[rVV10] SnPtS2Se2 (P3m1, trigonal): Hill shear modulus = 22.12 GPa, isotropic Young's modulus in the Voigt–Reuss–Hill (VRH) scheme = 56.83 GPa, elastic stiffness coefficient c11 = 132.3 GPa, elastic stiffness coefficient c12 = 43.70 GPa, elastic stiffness coefficient c13 = 26.95 GPa, elastic stiffness coefficient c33 = 33.72 GPa
[DFT-PBEsol] Hf6CN3 (Pm, monoclinic): mean atomic volume = 14 Å³ per atom
[DFT-HSE06] WZ AlAs: calculated direct gap Eg,dir = 2.563 eV [measured: AlAs (F-43m): smallest direct gap 3.0 eV (300 K)]
[PBE+D3(BJ)] W2MoS5Se (Cm, monoclinic), uniaxially strained by -2% along [010]: hole eff. mass (directional harmonic avg.) = 0.721 m0, elastic strain energy = 5.349 meV/atom, longitudinal stress in uniaxial tension (+) or compression (−) = -4.816 GPa
[LAK] antiperovskite CdCNi3 (Pm-3m, cubic): DOS near EF (about ±0.2 eV) = 0.821 states/eV per atom
[MACE-MPA-0 (machine-learned potential)] FeCo3S8 (R-3, rhombohedral): E_form = -0.4 eV per atom
[DFT-PBEsol] ThSb2 (P4/nmm, tetragonal): mean atomic volume = 29 Å³ per atom [measured: volume 28.97 Å³/atom (diffraction)]
[DFT-r2SCAN] Ti3PdSi4 (Pm), -2% biaxial strain in the (001) plane (remark: doubtful: the cell may not be fully relaxed): lattice constant c = 6.747 Å, d_min(Pd–first shell) = 2.421 Å, d_max from Pd to its first coordination shell = 2.969 Å, (001) out-of-plane strain = 3.049 %
[DFT (LDA)] Mo (Im-3m): DOS near EF (about ±0.2 eV) = 0.627 states/eV per atom, avg. Fermi velocity vF = 8.069 10⁵ m/s, Hill shear modulus = 126.1 GPa, isotropic Young's modulus in the Voigt–Reuss–Hill (VRH) scheme = 330.6 GPa, elastic stiffness coefficient c11 = 507.4 GPa, elastic stiffness coefficient c12 = 181.9 GPa [measured: shear modulus 125 GPa (bcc, polycrystal), Young's modulus 329 GPa (fibre), C11 441 GPa (bcc, single crystal, 300 K, adiabatic), C12 179 GPa (single crystal)]
[CHGNet 0.3.0 (machine-learned potential)] Fe2Mo (P63/mmc, hexagonal), uniaxially strained by -1% along [11-20]: elastic strain energy = 0.477 meV/atom, longitudinal stress in uniaxial tension (+) or compression (−) = -1.264 GPa
[DFT-PBE] W5Ge3 (P63/mcm, hexagonal), (10-10) in-plane biaxial strain of -1%: DOS near EF (about ±0.4 eV) = 0.675 states/eV per atom
[AM05] HfO2 (P42/nmc, tetragonal), (001) in-plane biaxial strain of +4.5% (remark: doubtful): hole eff. mass (directional harmonic avg.) = 1.292 m0
[PET-OMat-S (machine-learned potential)] GeSb2Se2Te2 (R-3m, rhombohedral), (0001) plane strained biaxially by +3%, remaining dimensions unchanged: elastic strain energy = 16.59 meV/atom, average in-plane normal stress (+ tensile, − compressive) = 2.808 GPa
[PET-MAD-S 1.6+D3(BJ) (machine-learned potential)] AlB7P8 (Pmm2) (remark: without LO-TO splitting): ω_max(Γ) = 1044 1/cm
[DFT (LDA)] TiNbO4 (I-4m2, tetragonal), in the NbWO4 lattice: calculated VBM–CBM gap = 0.0 eV
[DFT (LDA)] GaBCO, free-standing 2D crystal (remark: doubtful): IP = 6.6 eV